Calculated properties

With LDA, we obtain for tetragonal AlNbO₄ [I4₁md] a calculated band gap of 2.02 eV.
With PBEsol, we obtain for monoclinic As₂W [C2/m] (+2.4% biaxial strain in the (010) plane) a calculated band gap of 0.00 eV.
Calculations on trigonal CrMo₂S₂Se₄ [P3m1] with rVV10 (remark: not the ground state; doubtful) yield a calculated band gap of 0.00 eV.
With r2SCAN+D4+SOC, we obtain for rhombohedral F₆SiZn [R-3] a calculated band gap of 6.88 eV.
Calculations on rhombohedral CaClNaSe [R3m] with HSE06 yield a calculated band gap of 3.72 eV.
With HSE06, we obtain for GeSiS4 [I-4] a calculated band gap of 3.62 eV.
Calculations on Mg2Rh4GaSi [P4/mmm] with r2SCAN+rVV10 yield a calculated band gap of 0.00 eV.
Calculations on monoclinic Cl₂FOP [P2₁/c] with GW (G0W0@HSE06) yield a calculated band gap of 9.37 eV.
With r²SCAN, we obtain for cubic F₆LiTa [Fm-3m] a calculated band gap of 6.95 eV.
Calculations on rhombohedral BaCuGaPd [R3m] (+3% biaxial strain in the (0001) plane) with PBEsol yield a calculated band gap of 0.00 eV.
In experiments on O2Te (α, P41212), the optical gap is 3.75 eV. With HSE06+D3(BJ), we obtain for tetragonal O₂Te [P4₂/mbc] a calculated band gap of 4.77 eV.
Experiment gives unstrained S2W (2H, P63/mmc) a band gap of 1.35 eV. Calculations on 2H-S₂W [P6₃/mmc] (+2.25% uniaxial strain along [11-20]) with r2SCAN+rVV10 yield a calculated band gap of 1.11 eV.
Calculations on tetragonal ErFS [P4/nmm] with optB86b-vdW+U+SOC (remark: not the ground state) yield a calculated band gap of 0.96 eV.
With r²SCAN, we obtain for rhombohedral Li₂Na₂P₂Sr [R-3m] a calculated band gap of 1.51 eV.
With r²SCAN, we obtain for half-Heusler NbRuSb [F-43m] (-1.2% biaxial strain in the (001) plane) a calculated band gap of 0.50 eV.
With HSE06, we obtain for Pb3SnSeTe3 [P4/mmm] (+3% biaxial strain in the (001) plane) a calculated band gap of 0.37 eV.
Calculations on monoclinic ordered K₁.₅Rb₀.₅GeAs₂ [Cm] (-2% uniaxial strain along [100]) with DD-r2SCANH yield a calculated band gap of 1.99 eV.
Calculations on Cs2MgH4 [I4/mmm] with DD-RSH-CAM yield a calculated band gap of 5.16 eV.
Calculations on trigonal ordered Ga₂.₅Al₀.₅N₂P [P3m1] with LDA yield a calculated band gap of 0.00 eV.
Calculations on cubic CuIrSc₂ [Fm-3m] (+1.6% biaxial strain in the (110) plane) with revTPSS yield a calculated band gap of 0.00 eV.
With HSE06, we obtain for tetragonal AlNbRhW [P4mm] a calculated band gap of 0.00 eV.
With AM05, we obtain for GaAlAsSb [P3m1] (-3.6% biaxial strain in the (0001) plane, other dimensions held) a calculated band gap of 0.27 eV.
With evGW0@r2SCAN, we obtain for triclinic AsF₄ [P1] (at 4.5 GPa) a calculated band gap of 8.47 eV.
With HSE06, we obtain for rhombohedral CdIn₂O₆Si [R3] (on the lattice of ZnIn2SiO6) a calculated band gap of 3.53 eV.